Simulation summary

1. trigonal Cd6SeTe5 [P3m1, #156]: PBE calculated direct band gap 0.481 eV
2. rhombohedral Cd2AsF [R-3m, #166], at p = 10 GPa: PBE electronic DOS in a window of about ±0.2 eV centered on the Fermi energy 0.051 states/eV per atom
3. tetragonal ordered Hf0.75Zr0.25Se2 [P-4m2, #115]: PBE calculated direct band gap 0.180 eV
4. tetragonal Li4SrSe2I2 [P4/mmm, #123], shear strain of +1.5% between the [001] and [100] directions: PBEsol strain energy 0.144 meV atom⁻¹, shear stress component 0.110 GPa
5. rhombohedral PtNiTe2 [R3m, #160], -1.6% biaxial strain parallel to (0001): PBEsol strain perpendicular to the (0001) plane 2.057 %
6. rhombohedral Zr4VN5 [R-3m, #166]: PBEsol volume per atom 11 A^3/atom
7. WTi2NbS8 [P-6m2]: PBE+D3(BJ) mass density 4.802 g/cm^3, average nearest-neighbor distance ⟨d_NN⟩ 2.429 Å, length of lattice vector a 3.261 Å, c-axis lattice parameter 23.62 Å, mean bond length between the Nb site and its 6 nearest neighbours 2.456 Å
8. cubic lead hafnate: PBEsol volume per atom 14 A^3/atom; vs observed: PbHfO3 (Pbam): volume = 14.10 Å³/atom (100 K, diffraction)